NiPtGe2 (P21/m) (on the lattice of CoNiGe2) was studied in HSE06 hybrid DFT, where its average DOS within approximately ±0.2 eV of the Fermi level equals 0.174 states/eV per atom.
Within r2SCAN meta-GGA, GaY4Zn3 (R-3m) (uniaxial strain ε = +3.6% along [1-100]) is found to have an average DOS within approximately ±0.2 eV of the Fermi level of 0.767 states/eV per atom, a strain energy of 8.793 meV per atom and a tension-positive uniaxial stress of 3.507 GPa.
Within r²SCAN+rVV10, HfPdAg (I4mm) (+1% uniaxial strain along [110]) is found to have an average DOS within approximately ±0.2 eV of the Fermi level of 0.339 states/eV per atom and an average v_F of 5.706 10⁵ m/s.
Within r2SCAN meta-GGA, AgEuGa3 (I4mm) (remark: not the ground state) is found to have an average DOS within approximately ±0.2 eV of the Fermi level of 0.898 states/eV per atom, a spin polarisation near the Fermi level of 64.38 % and a largest local spin magnetic moment μ_spin of 6.475 Bohr magnetons.
Pd6SbY (P4/mmm) (uniaxial strain ε = +2.4% along [001]) was studied in HSE06 hybrid DFT, where its average DOS within approximately ±0.2 eV of the Fermi level equals 0.341 states/eV per atom.
Zr2CoNi3Ge3 (Amm2) (+2% biaxial strain in the (001) plane) was studied in r²SCAN+SOC, where its average DOS within approximately ±0.2 eV of the Fermi level equals 0.682 states/eV per atom, its strain energy equals 11.40 meV per atom and its average in-plane stress (tensile positive) equals 6.293 GPa.
Ga4Zr3 (Immm) (under biaxial strain of -1% in the (001) plane) was studied in DFT (PBEsol), where its average DOS within approximately ±0.2 eV of the Fermi level equals 0.471 states/eV per atom, its strain energy equals 3.111 meV per atom and its average in-plane stress (tensile positive) equals -2.571 GPa.
Within r2SCAN meta-GGA, gamma-ZrH (P42/mmc) (-0.8% biaxial strain in the (001) plane) is found to have an average DOS within approximately ±0.2 eV of the Fermi level of 0.448 states/eV per atom, a strain energy of 1.165 meV per atom and an average in-plane stress (tensile positive) of -1.459 GPa.
Within r2SCAN meta-GGA, Ag2CuAl (P4/mmm) is found to have an average DOS within approximately ±0.2 eV of the Fermi level of 0.280 states/eV per atom, an average v_F of 11.87 10⁵ m/s, a Voigt–Reuss–Hill shear modulus of 34.91 GPa, a modulus of elasticity (Hill average) of 95.53 GPa, a C11 of 145.9 GPa and a C12 of 110.4 GPa.
Within HSE06 hybrid DFT, MgLuNi2P2 (P-3m1) (on the lattice of MgLaNi2P2) is found to have an average DOS within approximately ±0.2 eV of the Fermi level of 0.461 states/eV per atom.
Within DFT-LDA, HfCdMg2 (P4/mmm) is found to have an average DOS within approximately ±0.2 eV of the Fermi level of 0.662 states/eV per atom and an average v_F of 4.458 10⁵ m/s.
GaHf6NSc (P3m1) was studied in DFT (PBEsol), where its average DOS within approximately ±0.2 eV of the Fermi level equals 0.979 states/eV per atom, its Voigt–Reuss–Hill shear modulus equals 50.43 GPa, its modulus of elasticity (Hill average) equals 132.2 GPa, its C11 equals 180.1 GPa, its C12 equals 93.03 GPa and its C13 equals 73.41 GPa.
Ba2S5Zr2 (P4/mmm) was studied in HSE06 hybrid DFT, where its average DOS within approximately ±0.2 eV of the Fermi level equals 0.275 states/eV per atom.
Within DFT (PBEsol), A15 Ta is found to have an average DOS within approximately ±0.2 eV of the Fermi level of 0.988 states/eV per atom.
TiMoRu2 (P4/mmm) (+0.8% biaxial strain in the (100) plane) was studied in AM05 (remark: doubtful: the average over energy may be far from the value at the Fermi level itself, and can even change the other way), where its average DOS within approximately ±0.2 eV of the Fermi level equals 0.776 states/eV per atom.
Au5Cr (Cmmm) (uniaxial strain ε = -1.2% along [010]) was studied in TM, where its average DOS within approximately ±0.2 eV of the Fermi level equals 0.407 states/eV per atom, its spin polarisation near the Fermi level equals 2.12 % and its largest local spin magnetic moment μ_spin equals 3.697 Bohr magnetons.
CuNpOSb (P4/nmm) was studied in DFT (PBEsol), where its average DOS within approximately ±0.2 eV of the Fermi level equals 1.517 states/eV per atom, its spin polarisation near the Fermi level equals 87.72 % and its largest local spin magnetic moment μ_spin equals 3.437 Bohr magnetons.
Within r2SCAN meta-GGA, GaSb (P2/m) (on the lattice of GaBi) is found to have an average DOS within approximately ±0.2 eV of the Fermi level of 0.467 states/eV per atom and an average v_F of 9.727 10⁵ m/s.
Within DFT (PBEsol), Cu3Ti2 (P4/nmm) is found to have an average DOS within approximately ±0.2 eV of the Fermi level of 0.484 states/eV per atom, a spin polarisation near the Fermi level of -4.43 % and a largest local spin magnetic moment μ_spin of 0.240 Bohr magnetons.
Within r2SCAN meta-GGA, PdTa (P4/nmm) (under biaxial strain of +1.5% in the (001) plane) is found to have an average DOS within approximately ±0.2 eV of the Fermi level of 0.506 states/eV per atom, an average v_F of 4.721 10⁵ m/s, a strain energy of 6.912 meV per atom and an average in-plane stress (tensile positive) of 4.534 GPa.
Within DFT-LDA, PScTe (P4/nmm) (constrained to the ScAsTe lattice) is found to have an average DOS within approximately ±0.2 eV of the Fermi level of 0.389 states/eV per atom.
Within r2SCAN meta-GGA, InIr2Y (P63/mmc) (constrained to the YNi2In lattice) is found to have an average DOS within approximately ±0.2 eV of the Fermi level of 1.047 states/eV per atom.
Within DFT (PBEsol), BeCuSe2 (I-42d) (uniaxial strain ε = -0.5% along [110]) is found to have an average DOS within approximately ±0.2 eV of the Fermi level of 0.660 states/eV per atom, a strain energy of 0.124 meV per atom and a tension-positive uniaxial stress of -0.336 GPa.
Sr2RuAlSe6 (Fm-3m) was studied in DFT (PBEsol), where its average DOS within approximately ±0.2 eV of the Fermi level equals 0.923 states/eV per atom, its spin polarisation near the Fermi level equals 6.53 % and its largest local spin magnetic moment μ_spin equals 0.756 Bohr magnetons.
AlCu2GaRh2Ru2 (P4mm) was studied in PBEsol+SOC, where its average DOS within approximately ±0.2 eV of the Fermi level equals 1.234 states/eV per atom.
VTaMoIr (F-43m) was studied in r2SCAN meta-GGA, where its average DOS within approximately ±0.2 eV of the Fermi level equals 0.855 states/eV per atom, its average v_F equals 3.210 10⁵ m/s, its Voigt–Reuss–Hill shear modulus equals 116.2 GPa, its modulus of elasticity (Hill average) equals 304.2 GPa, its C11 equals 440.8 GPa and its C12 equals 179.4 GPa.
NpP (P63/mmc) was studied in TM, where its average DOS within approximately ±0.2 eV of the Fermi level equals 1.540 states/eV per atom, its average v_F equals 1.558 10⁵ m/s, its spin polarisation near the Fermi level equals 75.66 % and its largest local spin magnetic moment μ_spin equals 3.717 Bohr magnetons. When NpP (Fm-3m) is measured, the ordered moment is 2.2 μB (for Np).
As2La4TeW (P2/m) was studied in DFT (PBEsol), where its average DOS within approximately ±0.2 eV of the Fermi level equals 0.955 states/eV per atom, its Voigt–Reuss–Hill shear modulus equals 29.73 GPa, its modulus of elasticity (Hill average) equals 77.57 GPa, its Poisson's ratio from the Hill-averaged bulk and shear moduli equals 0.305, its aggregate compressional wave velocity V_P equals 3.823 km/s and its transverse elastic wave velocity in the polycrystal equals 2.026 km/s.
Within DFT (PBEsol), Al4Mg3Pt2 (C2/m) is found to have an average DOS within approximately ±0.2 eV of the Fermi level of 0.299 states/eV per atom.
Ca2CoO6W (Fm-3m) was studied in DFT (PBEsol) (remark: doubtful: the cell isn't fully relaxed), where its average DOS within approximately ±0.2 eV of the Fermi level equals 0.221 states/eV per atom, its spin polarisation near the Fermi level equals 64.81 % and its largest local spin magnetic moment μ_spin equals 0.969 Bohr magnetons.
NiSe2 (C2/m) (+2.4% biaxial strain in the (001) plane) was studied in r2SCAN meta-GGA, where its average DOS within approximately ±0.2 eV of the Fermi level equals 0.537 states/eV per atom, its strain energy equals 9.736 meV per atom and its average in-plane stress (tensile positive) equals 3.496 GPa.
Within DFT-LDA, AuGa3Ge2Sc3 (P-62m) (constrained to the Sc3NiGa3Ge2 lattice) is found to have an average DOS within approximately ±0.2 eV of the Fermi level of 0.537 states/eV per atom.